Simulation summary

[r2SCAN meta-GGA] MgMoO3 (space group C2/m, no. 12): formation energy = -2.36 eV/atom
[r2SCAN meta-GGA] ScZrNi2Pb2 (space group R3m, no. 160): formation energy = -0.47 eV/atom
[DFT (PBE)] BaAg2Al2 (space group I4/mmm): formation energy = -0.23 eV/atom
[r2SCAN meta-GGA] Sc2Al12H (space group Cmmm, no. 65), ISPIN = 1: formation energy = -0.18 eV/atom
[r2SCAN+rVV10] MgGe14MoO32 (space group Cmmm, no. 65): formation energy = -1.96 eV/atom
[r2SCAN meta-GGA] Cu6ZnAl (space group Fm-3m, no. 225): formation energy = -0.14 eV/atom
[rev-vdW-DF2] ErSeI (space group Pmmn, no. 59): formation energy = -1.68 eV/atom
[r2SCAN meta-GGA] PbTiF6 (space group R-3m, no. 166): formation energy = -3.28 eV/atom
[r2SCAN meta-GGA] PdPtGe (space group Pnma): formation energy = -0.45 eV/atom
[r2SCAN+rVV10] Ba2SrPt (space group P3m1, no. 156): formation energy = -0.46 eV/atom
[DFT (PBE)] Ca5Pt2Bi (space group I4/mcm, no. 140): formation energy = -0.84 eV/atom
[r2SCAN meta-GGA] YSnF7 (space group Imm2, no. 44): formation energy = -3.42 eV/atom
[HSE06+D3] PbW2O7 (space group Cmc21): formation energy = -1.80 eV/atom
[r2SCAN meta-GGA] LuAP (space group R3c, no. 161): formation energy = -3.56 eV/atom
[r2SCAN meta-GGA] Ca2PtGe (space group Amm2, no. 38): formation energy = -0.86 eV/atom
[r2SCAN meta-GGA] CsSrRh4Ge4 (space group P4/mmm, no. 123): formation energy = -0.67 eV/atom
[r2SCAN meta-GGA] YMg2 (space group P4/nmm, no. 129): formation energy = -0.04 eV/atom; vs experimental value: YMg2 (P63/mmc): formation enthalpy = -0.1244 eV/atom (calorimetry)
[r2SCAN+rVV10] ZrGe2N4 (space group R-3m, no. 166): formation energy = -0.68 eV/atom
[rev-vdW-DF2] Sm2SiI2 (space group R-3m, no. 166): formation energy = -1.17 eV/atom
[DFT (PBE)] KZrRh5As2 (space group P4/mmm, no. 123): formation energy = -0.63 eV/atom
[r2SCAN meta-GGA] LuBi2O4I (space group P4/mmm, no. 123): formation energy = -2.06 eV/atom
[r2SCAN meta-GGA] Ac2NiCu (space group Fm-3m): formation energy = -0.05 eV/atom
[DFT (PBEsol)] ThInPo (space group I4/mmm, no. 139): formation energy = -0.62 eV/atom
[DFT (PBEsol)] Ba5Pd4As4 (space group I-4m2, no. 119): formation energy = -0.93 eV/atom